DFT results

Task: estimate the HSE06+D3 result for MgTeO4 (P2/c).
Answer: E_f -1.7 eV/atom

Q: What does r²SCAN give for Fe3Al4 (I4/mmm) (remark: the magnetic order is undecided)?
A: The magnetization M is 0.6 μ_B/atom.

Q: What does HSE give for zircon-type ScPO4?
A: The calculated E_gap is 6.7 eV.
When it is measured, the optical gap is 7.5 eV (powder, exciton peak in VUV luminescence excitation spectrum).

Q: What does r²SCAN give for Li3Sc5Te8 (R-3m)?
A: The K0 is 47 GPa.

Task: estimate the HSE result for BaGa2B2O7 (Cmcm).
Answer: calculated minimum direct energy gap 6.06 eV and calculated Eg^SOC 6.03 eV

Q: What does r²SCAN give for CoCu3Si8P12 (P1)?
A: The magnetization M is 0.0 μ_B/atom.

Q: What does r²SCAN give for a dilute W solute in V47WN24 (Cm)?
A: The dopant solution energy is 0.85 eV, the enthalpy of solution of the dopant at saturation is 0.85 eV, the impurity relaxation volume Ω_rel is 3.2 Å3 and the vacancy–solute binding energy Eb is 0.54 eV.

Q: What does r²SCAN give for Sr24HoIr7O48 (P-1)?
A: The K0 is 96 GPa.

Q: What does HSEsol give for CuZn15Sn16Sb32 (P-4)?
A: The magnetization M is 0.0 μ_B/atom.

Q: What does r²SCAN give for Sr2MnGaO5 (Ima2)?
A: The E_f is -2.6 eV/atom.

Task: estimate the the study of a molecule's splitting in DFT (r2SCAN, on a path from the gas that only a learned potential relaxed) result for the (010) surface of Sm3Pd2Ge3 (Cmcm) (remark: on (010)).
Answer: kinetic barrier to dissociative adsorption of H2S gas with the r2SCAN meta-GGA 0.00 eV

Q: What does r2SCAN+D4 give for Bi4SiTe7 (P-3m1)?
A: The crystallographic density Dx is 7.22 g/cc and the energy relative to competing phases is 79 meV/atom.

Q: What does r2SCAN, against HSE06's band edges give for interstitial Ag in Bi2Si2O7 (C2/m)?
A: The depth of the donor charge transition level from the CBM is 1.23 eV and the depth of the defect's deepest level from the nearer band edge is 1.23 eV.

Q: What does r2SCAN+rVV10 give for Ca8In3 (P-1)?
A: The elongation of the equilibrium crystal habit is 1.02, the Wulff shape flatness is 1.06, the dominant facet family's share of the equilibrium crystal shape (ECS) area is 18 %, the surface energy weighted by Wulff facet area fractions is 0.71 J/m2, the formation energy E_f of 5 nm NPs is -0.234 eV/atom and the sphericity Ψ of the equilibrium particle shape is 0.94.

Task: estimate the the study of a defect (r2SCAN, against HSE06's band edges, with one trapped carrier's self-interaction removed) result for interstitial Na in M-YTaO4 (C2/c).
Answer: E_form (mid-gap Fermi level, growth conditions favoring the defect) 0.76 eV and interstitial E_f at EF = Eg/2 (elemental chemical potential) 0.19 eV

Task: estimate the r²SCAN result for the (130) surface of CaRh3Si2 (Imma) (remark: perhaps lowered by a distortion).
Answer: surface energy γ 1.8 J/m2